Simulation summary

## TlAlSi2As4 (Ima2)
HSE06+D3 results
computed minimum direct band gap: 1.43 eV
mass density: 4.69 g/cm3
ΔE vs. competing phases: 185 meV atom⁻¹

## tetragonal BiOI (P4/nmm), (001) surface, against: InP
band alignment (HSE06, as a correction to r2SCAN+rVV10) results
ΔE<sub>c</sub> relative to InP (HSE06): -0.47 eV
HSE06 hole injection barrier from InP: 1.38 eV
barrier height min(Φ<sub>e</sub>, Φ<sub>h</sub>) from InP at the HSE06 level: -0.47 eV

## VIr<sub>3</sub> (Pm-3m)
DFT-PBE results
magnetic moment: 0.00 μB/atom

## LaRh<sub>2</sub>Ga<sub>2</sub> (P4/nmm)
DFT-r2SCAN results
mass density: 8.54 g/cm3
ΔE vs. competing phases: 12 meV atom⁻¹
atomization energy per atom: 4.99 eV per atom
density of states at the Fermi level: 0.46 per eV per atom

## copper chromate (CuCrO<sub>4</sub>) (I-4)
r2SCAN+U results
mass density: 3.53 g/cm3

## RhBi<sub>2</sub> (Fm-3m)
DFT-PBE results
volume per atom: 25.5 Å^3/atom
measured: RhBi2 (P21/c): volume 24.14 Å³/atom (diffraction)

## Sn<sub>2</sub>SiO<sub>4</sub> (C2/c)
r2SCAN+rVV10 results
volume per atom: 18.4 Å^3/atom

## Si: the Si(001) surface with 1 B, 1 Cl and 2 H added, structure ddaa42
PBEsol results
energy change from the start: -3.85 eV

## Tl<sub>2</sub>Sb<sub>4</sub>O<sub>9</sub> (P3)
r2SCAN+rVV10 results
formation energy from the elements: -1.39 eV per atom

## LaIn<sub>2</sub> (Imma)
r2SCAN+rVV10 results
mass density: 7.29 g/cm3
ΔE vs. competing phases: -19 meV atom⁻¹
atomization energy per atom: 3.85 eV per atom
density of states at the Fermi level: 0.43 per eV per atom

## Mg<sub>5</sub>SiAs<sub>2</sub> (R-3m)
DFT-r2SCAN results
volume per atom: 21.2 Å^3/atom

## AlGaAsSb on GaIn3As4 at −1% strain, cation first
DFT-PBEsol results
barrier layer strain (absolute value): 0.325 %